Computed values

[hybrid DFT (HSE06)] NpCo2Ge2 (I4/mmm) (remark: doubtful: the cells may be in different spin or electronic states, so their differences needn't come from the stated change): average volume per atom = 16.0 Å³/atom
[DFT (r2SCAN)] NbAg2 intermetallic (#191): average volume per atom = 17.1 Å³/atom
[DFT (r2SCAN)] Y3ScPt4Ag4 intermetallic (#8): average volume per atom = 19.8 Å³/atom
[hybrid DFT (HSE06)] Cs2LiLuI6 (cesium lithium lutetium iodide) (#139): average volume per atom = 42.8 Å³/atom
[DFT (LDA)] ReSTe (#186): average volume per atom = 19.7 Å³/atom; vs experiment: ReSTe (F-43m): volume 21.19 Å³/atom (diffraction)
[optPBE-vdW] Mg2CaAsSb (#156): average volume per atom = 26.3 Å³/atom
[GFN1-xTB (tight binding)] Nb7Ni intermetallic (#166), -1% axial strain in the [11-20] direction: average volume per atom = 18.6 Å³/atom
[DFT-PBEsol] Ti2TaCu3 intermetallic (#65): average volume per atom = 13.9 Å³/atom
[DFT-PBEsol] SiGe (P-6m2), +1.5% biaxial strain in the (10-10) plane: average volume per atom = 21.9 Å³/atom
[DFT-PBEsol] SbGaCl6 (R-3): average volume per atom = 23.9 Å³/atom; vs experiment: SbGaCl6 (P21/c): volume 29.48 Å³/atom (diffraction)
[DFT (LDA)] ZrPdCuIn intermetallic (#216): average volume per atom = 16.2 Å³/atom
[DFT-PBEsol] bcc Ni: average volume per atom = 10.5 Å³/atom; vs experiment: Ni (Fm-3m): volume 10.94 Å³/atom (293 K, diffraction)
[DFT (r2SCAN)] GdPdGa intermetallic (#189): average volume per atom = 20.0 Å³/atom
[MACE-MPA-0 (machine-learned potential)] chalcopyrite AlAgSe2, +0.5% axial strain in the [001] direction: average volume per atom = 25.4 Å³/atom; vs experiment: unstrained AlAgSe2 (I-42d): volume 23.83 Å³/atom (diffraction)
[DFT-PBEsol] LuPt2Al2 intermetallic (#129), +2% axial strain in the [110] direction: average volume per atom = 17.7 Å³/atom
[MACE-MPA-0 (machine-learned potential)] Mg3Al3Si2TaO14 (#150): average volume per atom = 11.0 Å³/atom
[vdW-DF-cx] TiIrCoCu (F-43m): average volume per atom = 12.8 Å³/atom
[SevenNet-l3i5 (machine-learned potential)] GdCuAl4Ge2 (gadolinium copper aluminum germanide) (#166): average volume per atom = 19.3 Å³/atom
[DFT-PBEsol] MnHg3Se4 (manganese mercury selenide) (#215), (111)-layered antiferromagnetic order: average volume per atom = 27.6 Å³/atom
[hybrid DFT (HSE06)] WRhNi2 intermetallic (#123): average volume per atom = 12.4 Å³/atom
[DFT-PBEsol] Ti4Al2CN (P-31m), at 10 GPa: average volume per atom = 12.5 Å³/atom
[MACE-MPA-0 (machine-learned potential)] Ca2BiI (calcium bismuth iodide) (#166): average volume per atom = 37.3 Å³/atom
[CHGNet 0.3.0 (machine-learned potential)] Au2InGa2 intermetallic (#194), +3% axial strain in the [0001] direction: average volume per atom = 21.1 Å³/atom
[GFN1-xTB (tight binding)] GaAl5As6 (gallium aluminum arsenide) (#25), P = 2 GPa: average volume per atom = 21.4 Å³/atom